First-principles data

* LaO₆SbZr (P312, No. 149): PBE0 magnetic moment per atom 0.00 μ_B/atom
* Be₂GeN₄Si (C222₁, No. 20): DFT (r2SCAN) bulk modulus K 211 GPa
* Sb₂Sn (Cmmm, No. 65): r2SCAN+rVV10 shear modulus 30 GPa, Young's modulus 77 GPa
* BF₇S (P6₃mc, No. 186): the Bethe-Salpeter equation for an X-ray absorption spectrum (on r2SCAN's bands) BSE absorption cross-section at the first S K-edge peak 1.49 Mb
* half-Heusler BiPdY (F-43m, No. 216): DFT (r2SCAN) largest principal value of the r2SCAN BTE lattice thermal conductivity tensor at 300 K 6.05 W/(m K)
* Cu₂Si₂Th(116) surface (I4/mmm, No. 139): DFT (r2SCAN) surface energy γ 1.53 J/m2
* Ga2OCl4 (P-1), (011) surface: r2SCAN+rVV10 surface energy γ 0.16 J/m2
* DyNS₂Zr (C2/m, No. 12), gap: G0W0, wavelength: 589, thickness: 500: G₀W₀@r2SCAN (remark: 4f levels left out) calculated G0W0 band gap to which the spectrum is shifted 2.50 eV, calculated E_g^QP (G₀W₀) 2.50 eV
* As₃O₆Sb(11-20) surface (R3c, No. 161): DFT (r2SCAN) surface energy γ 0.16 J/m2
* NaCl-type CaTe: hybrid DFT (HSE06) average volume per atom 32.5 Å³ per atom; vs experiment: volume 31.93 Å³/atom (diffraction)
* Br₂Ca₂O (Pnma, No. 62): DFT (r2SCAN) bulk modulus K 33 GPa
* Sc₅Se₄(10-14) surface (R-3m, No. 166): DFT-PBEsol surface energy γ 0.99 J/m2
* KMoO3 (Pm-3m): r2SCAN, from the optical spectrum plasma frequency of the conduction electrons 5.08 eV
* SmNiC2 (Amm2): DFT-PBEsol electrical resistivity due to phonon scattering at 300 K along the least resistive direction 40.05 μΩ·cm, resistivity anisotropy ρ_max/ρ_min 2.56, phonon contribution to the electrical resistivity at 77 K (Ziman formula) 7.21 μΩ·cm, phonon-limited temperature coefficient of resistivity α (300 K) 0.424 % per K, electron momentum relaxation time at 300 K (Drude model) 7.6 fs, unscreened plasma energy ħω_p calculated with the PBEsol functional 3.10 eV
* CoO₈SnTa₂ (P-42₁m, No. 113): r2SCAN+U largest local moment 2.62 μ_B, μ_0M_s 0.00 T, energy of the lowest non-ferromagnetic order relative to the ferromagnetic state -3 meV per magnetic atom
* Ag₃AuCu₈O₆ (C2/m, No. 12), temperature: 300: Boltzmann equation in PET-MAD, on a structure that the potential relaxed and DFT didn't average κ_L at 300 K (MLIP, BTE) 1.61 W/(m K), κ_L along the highest-κ_L direction (BTE, MLIP, 300 K) 1.73 W/(m K), Boltzmann-transport lattice thermal conductivity κ_l along the poorest-conducting direction at 300 K from a machine-learned force field 1.39 W/(m K), κ_L anisotropy (max/min) at 300 K from the phonon BTE with an ML potential 1.25, directionally averaged lattice thermal conductivity κ_L of the isotopically pure crystal at 300 K from the phonon BTE with an ML potential 1.62 W/(m K), mean relative phonon linewidth at 300 K (BTE, machine-learning potential) 3.81 %